Rb₂PdO₂ (Immm), (010) facet, 6.1 Å film by HSE12s → theoretical min. direct gap 1.456 eV
FePdNi₃ (P1̄), (100) facet, 8.2 Å film by PET-OMat-S (machine-learned potential) → γ_surf 2.06 J/m²
LaUAs₂ (P4/mmm) by PBEsol → E_f -0.98 eV per atom
Pd₅CuSn₂ (Pbam) by vdW-DF3-opt2 → average DOS within approximately ±0.4 eV of the Fermi level 0.371 states/eV per atom
InGa5AlAs7 (R3m), neutral As vacancy (site 7 of 7), 42-atom cell by HSE06 → theoretical widest gap in the density of states around EF 0.239 eV, theoretical electronic gap between occupied and empty levels 0.000 eV
Ca2B2SiO7 (P-421m), (100) surface, 10.6 Å film by HSE06 → theoretical energy band gap 6.07 eV
BaSr2Fe2SnO9 (P-3m1) by r²SCAN → E_f -2.29 eV per atom
ZrTiFe₂Ir₂Ga₂ (P4̄m2) by PBEsol → volume 13.8 Å3/atom
cinnabar mercury telluride by BEEF-vdW → theoretical widest gap in the density of states around EF 0.782 eV, theoretical electronic gap between occupied and empty levels 0.782 eV; vs experiment: HgTe (F-43m): band gap = 0 eV (a semimetal, at an unstated temperature)
GaAl₄B₃P₈ (Cm), neutral Ga interstitial, 32-atom cell by PBEsol → theoretical electronic gap between occupied and empty levels 0.000 eV
BaIn2Te4 (P4/nbm), (100) surface, 12.7 Å film by r²SCAN → γ_surf 0.21 J/m²
Ca₃Cu₈Ga₃ (P1̄), neutral Ca vacancy (4-fold site), 28-atom cell, from the pure elements by MS-PBEl (remark: doubtful: it includes the strain energy of another functional's geometry) → E_f 2.57 eV
YRuRhSn (F4̄3m), (110) facet, 9.2 Å film by HSE06 → work function Φ 3.72 eV
MgCdZn₈Te₁₀ (P1), neutral Zn on the Te site (site 8 of 10), 40-atom cell, from the pure elements by HSE06 (remark: doubtful: it includes the strain energy of another functional's geometry) → E_f 3.95 eV
RbLaSe₂ (R3̄m), (112̄0) facet, 17.6 Å film by N12 → conduction band minimum below the vacuum level 2.01 eV
orthorhombic SiSe2 (Ibam), Pd substituting for Si, 1 in 16 by rVV10 → ΔE_sub 2.09 eV
Ti₄RuFe₃ (P4/mmm) by PBEsol → E_f -0.53 eV per atom
Hf2PtS6 (P-3m1), As substituting for S (site 3 of 3), 1 in 24 by r2SCAN+D3(BJ) → ΔE_sub 3.08 eV
Cr₂TaNbF₁₂ (I4/mmm) by LDA (remark: doubtful: it includes the strain energy of another functional's geometry) → mixing enthalpy with respect to P4/mmm CrTaF₆ and P4/mmm CrNbF₆ -9.199 meV atom⁻¹
LaZnPS (R-3m), (11-20) surface, 8.6 Å film by r²SCAN → ionization potential 4.42 eV
AgSnMnTe₃ (P2₁/m), (001) facet, 9.3 Å film by PBEsol+DMFT → largest long-lived d-shell local moment in the paramagnetic state 3.880 Bohr magnetons, instantaneous d-shell moment (maximum over sites) 3.983 Bohr magnetons
Ca₃Mg₂Cu₂P₄ (P3̄m1), neutral Cu on the P site (7-fold site), 33-atom cell by HSE06 → theoretical widest gap in the density of states around EF 0.304 eV, theoretical electronic gap between occupied and empty levels 0.304 eV
ZrMoGe (Pnma), (010) facet, 5.3 Å film by HISS → theoretical energy band gap 0.00 eV
weberite-type calcium pyroantimonate by SOGGA11 → volume 13.4 Å3/atom; vs experiment: Ca2Sb2O7 (Fd-3m): volume = 12.27 Å³/atom (diffraction)